First-principles data

Q: What does PBEsol give for KLaS₂ (R3̄m, No. 166) (+3% biaxial strain in the (0001) plane) (remark: without LO-TO splitting)?
A: The highest zone-center phonon frequency is 226 cm-1.

Task: estimate the r²SCAN result for TiSiC₂ (R3m, No. 160) (on the lattice of GeSiC2).
Answer: mean distance to the nearest neighbour 1.731 Å and mean distance from the Ti site to its 3 nearest neighbours 1.963 Å

Q: What does LDA give for BN (F4̄3m, No. 216) (-1% biaxial strain in the (001) plane)?
A: The hole mass (harmonic mean over directions) is 0.530 m_e.

Task: estimate the r²SCAN result for TiN (at 6 GPa).
Answer: electron-phonon coupling constant λ 0.721 and electrons' mean free path at 300 K 4.063 nm

Task: estimate the rev-vdW-DF2 result for Si₂CSn (Fmm2, No. 42).
Answer: shear modulus (Hill average) 55.73 GPa, Young's modulus (Hill average) 138.6 GPa, Poisson's ratio (Hill average) 0.243, longitudinal speed of sound in a polycrystal 6.367 km/s, transverse speed of sound in a polycrystal 3.709 km/s and elastic Debye temperature 457.8 K

Task: estimate the r²SCAN result for TaMoN₂ (P6̄m2, No. 187).
Answer: density of states within about 0.2 eV of the Fermi level 0.359 states/eV per atom

Q: What does PET-MAD-S 1.6 (machine-learned potential) give for Sc2InAlN4 (R3m)?
A: The bulk modulus is 214 GPa.

Q: What does WC give for CaCN2 (R-3m) (+1.5% biaxial strain in the (0001) plane) (remark: without LO-TO splitting)?
A: The highest zone-center phonon frequency is 2048 cm-1.
Measurements on unstrained CaCN2 (R-3m) find a highest zone-centre phonon of 2031 cm⁻¹ (powder, IR absorption).